{"compound": "RhPd", "space_group": "P4/mmm", "method": "MACE-MPA-0 (machine-learned potential)", "volume [Å³ per atom]": 14.7}
{"compound": "SnSiC2", "space_group": "P3m1", "system": "+3% uniaxial strain along [1-100]", "method": "PET-MAD-S 1.6 (machine-learned potential)", "volume [Å³ per atom]": 13.4}
{"compound": "NbAs", "space_group": "P63mc", "method": "PBE", "volume [Å³ per atom]": 20.9, "experiment": "NbAs (I41md): volume = 17.39 Å³/atom (diffraction)"}
{"compound": "W2V2S5Se3", "space_group": "P3m1", "method": "PBE+D3(BJ)", "volume [Å³ per atom]": 17.9}
{"compound": "B1 indium(III) nitride", "system": "-1.5% biaxial strain in the (001) plane", "method": "PBEsol", "volume [Å³ per atom]": 12.4, "experiment": "unstrained InN (P63mc): volume = 15.39 Å³/atom (diffraction)"}
{"compound": "SbGa2As3", "space_group": "P3m1", "method": "LDA", "volume [Å³ per atom]": 25.4}
{"compound": "SnSi3O8", "space_group": "C2", "method": "rigid-ion Morse (force field)", "volume [Å³ per atom]": 14.8}
{"compound": "Sr2PbTiO6", "space_group": "I4/m", "method": "SevenNet-l3i5 (machine-learned potential)", "volume [Å³ per atom]": 13.7}
{"compound": "LuPdIn", "space_group": "P-62m", "system": "+2% biaxial strain in the (0001) plane", "method": "PET-MAD-S 1.6 (machine-learned potential)", "volume [Å³ per atom]": 20.8}
{"compound": "zinc blende SnSi", "system": "-4.5% biaxial strain in the (111) plane", "method": "GFN1-xTB (tight binding)", "volume [Å³ per atom]": 26.1}
{"compound": "FeF2", "space_group": "P42/mnm", "method": "PBEsol", "volume [Å³ per atom]": 11.8, "experiment": "volume = 12.16 Å³/atom (diffraction)"}
{"compound": "Rb2CsScF6", "space_group": "I4/m", "system": "-1.2% biaxial strain in the (110) plane", "method": "LDA", "volume [Å³ per atom]": 18.4}
{"compound": "matlockite-type BaFCl", "space_group": "P4/nmm", "method": "PET-MAD-S 1.6 (machine-learned potential)", "volume [Å³ per atom]": 23.5, "experiment": "volume = 23.56 Å³/atom (diffraction)"}
{"compound": "sodium scandium tetrafluoride", "space_group": "R-3m", "method": "rSCAN", "volume [Å³ per atom]": 12.0, "experiment": "NaScF4 (P31): volume = 12.50 Å³/atom (293 K, diffraction)"}
{"compound": "MgZn4O5", "space_group": "C2/m", "system": "+2.25% uniaxial strain along [001]", "method": "PET-OMAD-S (machine-learned potential)", "volume [Å³ per atom]": 9.8}
{"compound": "TeMoO6", "space_group": "Cmcm", "method": "PET-MAD-S 1.6 (machine-learned potential)", "volume [Å³ per atom]": 13.6}
{"compound": "Zr2CN", "space_group": "C2/m", "method": "SevenNet-0 (machine-learned potential)", "volume [Å³ per atom]": 12.7}
{"compound": "InB2P3", "space_group": "P3m1", "system": "at 8 GPa", "method": "PBE", "volume [Å³ per atom]": 14.3}
{"compound": "In2AlBAs4", "space_group": "Cm", "method": "r2SCAN", "volume [Å³ per atom]": 23.0}
{"compound": "WMoSSe3", "space_group": "P3m1", "method": "GFN1-xTB (tight binding)", "volume [Å³ per atom]": 18.8}
{"compound": "molybdenum diphosphide", "space_group": "C2/m", "system": "-2% uniaxial strain along [010]", "method": "LDA", "volume [Å³ per atom]": 14.0}
{"compound": "HfZr2O6", "space_group": "P-3m1", "system": "at 4 GPa", "method": "SevenNet-l3i5 (machine-learned potential)", "volume [Å³ per atom]": 11.0}
{"compound": "Sn2Ge5Si", "space_group": "P3m1", "system": "-0.8% biaxial strain in the (0001) plane", "method": "GFN1-xTB (tight binding)", "volume [Å³ per atom]": 25.7}
{"compound": "Sc4InN5", "space_group": "C2/m", "system": "-1.5% uniaxial strain along [010]", "method": "PET-MAD-S 1.6 (machine-learned potential)", "volume [Å³ per atom]": 11.5}